Crystal & Symmetry & Method & Volume [Å³/atom] & experimental value \\
\hline
LiTaO$_{3}$ (lithium tantalate) & P$\bar{1}$, triclinic & r²SCAN+D3(BJ) & 12 & LiTaO3 (R3c): volume 10.56 Å³/atom (diffraction) \\